First-principles data

* 4H-S2Sn: PET-MAD-S 1.6+D3(BJ) (machine-learned potential) κl,avg (300 K) 8.882 W m⁻¹ K⁻¹, κ_lat ⊥ c at room temperature 12.79 W m⁻¹ K⁻¹, lattice thermal conductivity κL along c at room temperature 1.070 W m⁻¹ K⁻¹, average lattice thermal conductivity of the isotopically pure crystal at room temperature 9.088 W m⁻¹ K⁻¹ [measured: S2Sn (P-3m1): thermal conductivity = 3.45 W/(m K) (nanostructure, 16 nm, in the basal plane, 295 K, microfabricated thermoelectric measurement platform)]
* MgZnO2 (R3m), +1% biaxial strain in the (0001) plane: PET-MAD-S 1.6 (machine-learned potential) κl,avg (300 K) 40.69 W m⁻¹ K⁻¹, κ_lat ⊥ c at room temperature 46.38 W m⁻¹ K⁻¹, lattice thermal conductivity κL along c at room temperature 29.30 W m⁻¹ K⁻¹, average lattice thermal conductivity of the isotopically pure crystal at room temperature 44.11 W m⁻¹ K⁻¹
* MgSe2Zn (#115), P = 4 GPa: r²SCAN κl,avg (300 K) 14.11 W m⁻¹ K⁻¹, κ_lat ⊥ c at room temperature 15.22 W m⁻¹ K⁻¹, lattice thermal conductivity κL along c at room temperature 11.91 W m⁻¹ K⁻¹, average lattice thermal conductivity of the isotopically pure crystal at room temperature 14.84 W m⁻¹ K⁻¹